crystal, symmetry, system, observed, theory, remark, highest-frequency Γ mode without LO–TO splitting [1/cm]
wurtzite indium antimonide, P6₃mc, "+2.4% [1-100] uniaxial strain, lateral dimensions fixed", "unstrained InSb (zinc blende, F-43m): highest zone-centre phonon 180 cm⁻¹ (Raman spectroscopy)", PBE+D3, without LO-TO splitting, 170
rock-salt lithium hydride, -, -, highest zone-centre phonon 590.4 cm⁻¹ (zone-centre TO phonon), PBEsol+D3(BJ), without LO-TO splitting, 700